Computed values

Q: What does r2SCANh give for Ba3V4O13 [C2/c]?
A: The volume per atom is 17 Å³ per atom.
As measured, Ba3V4O13 (C2/c) has a volume of 16.68 Å³/atom (diffraction).

Q: What does vdW-DF3-opt2 give for A15 Cr3Ga [Pm-3n, No. 223]?
A: The volume per atom is 12 Å³ per atom.
Experiment gives it a volume of 12.58 Å³/atom (diffraction).

Q: What does r2SCAN+D4 give for AlBr3 [P2_1/c, No. 14]?
A: The volume per atom is 33 Å³ per atom.
In experiments on it, the volume is 34.16 Å³/atom (293 K, diffraction).

Q: What does vdW-DF3-opt2 give for Fe3P [I-4]?
A: The volume per atom is 11 Å³ per atom.

Q: What does PBE0 give for La4FeSb2S10 [Pbcm]?
A: The volume per atom is 23 Å³ per atom.
When it is measured, the volume is 22.43 Å³/atom (293 K, diffraction).

Task: estimate the LAK result for dolomite CaMg(CO3)2 [R-3].
Answer: volume per atom 11 Å³ per atom
Measurements on it find a volume of 10.72 Å³/atom (diffraction).

Task: estimate the r2SCAN-L result for AgBiP2Se6 [R-3].
Answer: volume per atom 27 Å³ per atom
Experiment gives it a volume of 25.30 Å³/atom (293 K, diffraction).

Task: estimate the r2SCAN+rVV10 result for Pd2ZrGa [Fm-3m, No. 225].
Answer: volume per atom 16 Å³ per atom

Q: What does revPBE give for Ba5Nb4O15 [P-3m1, No. 164]?
A: The volume per atom is 15 Å³ per atom.
In the lab, Ba5Nb4O15 (P-3m1) shows a volume of 14.28 Å³/atom (298 K, diffraction).

Task: estimate the optB88-vdW result for CaFe4Sb12 [Im-3].
Answer: volume per atom 23 Å³ per atom

Q: What does r2SCAN0 give for BiSeI [Pnma, No. 62]?
A: The volume per atom is 35 Å³ per atom.
As measured, BiSeI (Pnma) has a volume of 32.34 Å³/atom (293 K, diffraction).

Q: What does DFT-PBEsol give for distorted rutile MoO2?
A: The volume per atom is 11 Å³ per atom.
Measurements on it find a volume of 10.96 Å³/atom (diffraction).

Task: estimate the OFR2 result for rhombohedral Bi2Se3 [R-3m, No. 166].
Answer: volume per atom 29 Å³ per atom
Experimentally, Bi2Se3 (R-3m) has a volume of 28.38 Å³/atom (diffraction).

Task: estimate the MS2 result for half-Heusler HfCoSb.
Answer: volume per atom 18 Å³ per atom

Q: What does DFT-r2SCAN give for BaMnF4 [Cmc2_1, No. 36]?
A: The volume per atom is 16 Å³ per atom.
Measurements on it find a volume of 16.13 Å³/atom (296 K, diffraction).

Task: estimate the r2SCAN+D4 result for m-LaNbO4.
Answer: volume per atom 14 Å³ per atom
As measured, LaNbO4 (C2/c) has a volume of 13.85 Å³/atom (diffraction).

Task: estimate the r2SCAN0 result for CrC6O6 [Pnma, No. 62].
Answer: volume per atom 16 Å³ per atom
In the lab, it shows a volume of 14.88 Å³/atom (11 K, diffraction).

Task: estimate the revPBE result for X2 phase Y2SiO5.
Answer: volume per atom 14 Å³ per atom
In experiments on Y2SiO5 (C2/c), the volume is 13.83 Å³/atom (diffraction).

Q: What does B3LYP give for KNb3O8 [Cmcm, No. 63]?
A: The volume per atom is 16 Å³ per atom.
As measured, KNb3O8 (Cmcm) has a volume of 14.91 Å³/atom (diffraction).

Q: What does LAK give for colquiriite LiCaAlF6?
A: The volume per atom is 12 Å³ per atom.
In experiments on it, the volume is 11.57 Å³/atom (diffraction).

Q: What does r2SCAN+rVV10 give for LiCuVO4 [Imma, No. 74]?
A: The volume per atom is 10 Å³ per atom.
Experimentally, it has a volume of 10.29 Å³/atom (diffraction).

Task: estimate the BLYP result for LiEuPSe4 [Ama2] (remark: it relaxed far from the starting structure).
Answer: volume per atom 32 Å³ per atom

Task: estimate the revPBE result for Nb2CAs MAX phase [P63/mmc].
Answer: volume per atom 15 Å³ per atom

Task: estimate the DFT (LDA) result for cubic Sc2O3.
Answer: volume per atom 11 Å³ per atom
When it is measured, the volume is 11.96 Å³/atom (diffraction).

Q: What does LAK give for Ca(OH)2 [P-3m1, No. 164]?
A: The volume per atom is 11 Å³ per atom.
In the lab, it shows a volume of 10.96 Å³/atom (diffraction).

Task: estimate the r2SCAN+D3 result for Sr2Co2O5 [Ima2].
Answer: volume per atom 13 Å³ per atom
As measured, it has a volume of 13.36 Å³/atom (diffraction).

Q: What does HSEsol give for tetragonal FeTe?
A: The volume per atom is 26 Å³ per atom.
In the lab, FeTe (P63/mmc) shows a volume of 17.67 Å³/atom (diffraction).

Q: What does PET-MAD (a learned potential that was trained on r2SCAN), at its own relaxed structure and not DFT's give for SrO2 [I4/mmm, No. 139]?
A: The volume per atom is 14 Å³ per atom.
Measurements on it find a volume of 13.76 Å³/atom (diffraction).

Q: What does HSEsol give for B2 FeAl?
A: The volume per atom is 13 Å³ per atom.
In experiments on it, the volume is 12.32 Å³/atom (diffraction).

Q: What does revPBE give for spessartine garnet Mn3Al2Si3O12?
A: The volume per atom is 10 Å³ per atom.
In experiments on Mn3Al2Si3O12 (Ia-3d), the volume is 9.79 Å³/atom (261 K, diffraction).

Q: What does MS2 give for NaV2O4 [C2/c, No. 15]?
A: The volume per atom is 12 Å³ per atom.
In the lab, it shows a volume of 11.58 Å³/atom (293 K, diffraction).

Q: What does r2SCAN+D4 give for zincblende CdS [F-43m, No. 216]?
A: The volume per atom is 25 Å³ per atom.
Experimentally, it has a volume of 24.81 Å³/atom (diffraction).